Computed values

## Zn$_5$CdSiO$_8$ in Immm
WC results
remark: doubtful: it includes the strain energy of another functional's geometry
formation energy: -1.56 eV per atom

## NbRuCo2 in Amm2
DFT (LDA) results
calculated band gap: 0.00 eV

## YSc$_2$AlN$_4$ in Cm
DFT-r2SCAN results
mean distance from the Al site to its 6 nearest neighbours: 2.206 Å

## C$_4$H$_{20}$Cl$_6$Ir$_2$O$_6$ in P$\bar{1}$, -1.6% (001) biaxial strain
r2SCAN+D3(BJ) results
longest distance from H to its first shell of neighbours: 1.089 Å
strain normal to the (001) plane: 1.629 %

## HfSn4S4Se6 in P3m1, +2% biaxial strain in the (0001) plane, other dimensions held
rev-vdW-DF2 results
onset of strong absorption (10 per μm): 1.561 eV
reflectance at 589 nm: 36.40 %
refractive index at 589 nm: 3.711
extinction coefficient at 589 nm: 1.070
refractive index at 193 nm: 1.307
extinction coefficient at 193 nm: 2.352

## CsPbGeO$_3$F in P$\bar{6}$m2
DFT-PBEsol results
formation energy: -1.54 eV per atom

## CuAl$_2$AsSe$_2$ in I$\bar{4}$m2, fixed CuAl$_2$PSe$_2$ cell
DFT-PBEsol results
electron effective mass: 0.18 electron masses

## Sb$_2$S$_3$ (antimony(III) sulfide) in P2$_1$/m
rev-vdW-DF2 results
hole mass (harmonic mean over directions): 0.431 m_e
median energy of the optical transitions: 2.705 eV

## RbY2TlSe4 in P-6m2, +2% biaxial strain in the (11-20) plane
DFT-HSE06 results
volume: 30.7 Å³ per atom

## HfTiSn4Al6 in I-42m
PET-MAD-S 1.6 (machine-learned potential) results
bulk modulus: 81 GPa

## MgCu$_7$S$_5$Se$_3$ in P3m1, +1% (0001) biaxial strain
DFT-r2SCAN results
volume: 19.1 Å³ per atom

## C$_8$H$_6$N$_2$O$_2$Te$_4$ in P$\bar{1}$, (010) biaxial strain, ε$_∥$ = +3%, ε$_⊥$ = 0
HSE06+D3(BJ) results
calculated band gap: 0.30 eV

## CdZnO2 in I41/amd, at 10 GPa
PET-MAD-S 1.6 (machine-learned potential) results
volume: 10.8 Å³ per atom

## CoSb2O6 in P-31m
DFT-PBEsol results
lattice constant a: 5.198 Å
lattice constant c: 4.407 Å
density: 6.416 g/cm³
mean distance to the nearest neighbour: 2.023 Å
observed: a = 5.132, c = 4.552 Å (powder XRD)

## C$_{13}$H$_{10}$N$_4$Te$_5$ in C2, +1.5% (010) biaxial strain
HSE06+D3 results
volume: 15.5 Å³ per atom

## NbTiMoS$_6$ in P3m1, -2% (0001) biaxial strain
r2SCAN+D3(BJ) results
volume: 18.1 Å³ per atom

## K$_2$PdTe$_2$ in Cmc2$_1$
DFT-HSE06 results
calculated smallest direct gap: 1.946 eV
median energy of the optical transitions: 4.245 eV

## Y2ZnMnO6 in C2/m, spins alternating (110) planes
DFT-HSE06 results
largest spin moment on one atom: 2.927 μB

## SiHBr$_3$ in P6$_3$
PET-OMAD-S+D3(BJ) (machine-learned potential) results
remark: doubtful: it relaxed to a cell whose proportions differ from the given one's by over 8%; without LO-TO splitting
highest zone-center phonon: 2227 cm⁻¹

## Mn6Fe3Co2Ni in Cm, +1.5% biaxial strain in the (001) plane
DFT-HSE06 results
calculated band gap: 0.00 eV

## Bi2K2RbNa3 in P3m1, trigonal
mBEEF results
remark: doubtful: it includes the strain energy of another functional's geometry
formation energy: -0.35 eV per atom

## Pd$_3$Mn$_7$ in C2/m, fixed Pd$_3$Ni$_7$ cell
HSE03 results
magnetic moment: 2.82 μB per atom

## In$_6$P$_4$AsSb in P3m1, -3% (0001) biaxial strain
GFN1-xTB (tight binding) results
energy relative to the unstrained cell: 15.96 meV/atom
mean in-plane stress, positive in tension: -3.139 GPa

## In$_6$Te$_2$S in C2/m
mBEEF results
density of states within about 0.2 eV of the Fermi level: 0.300 states/eV per atom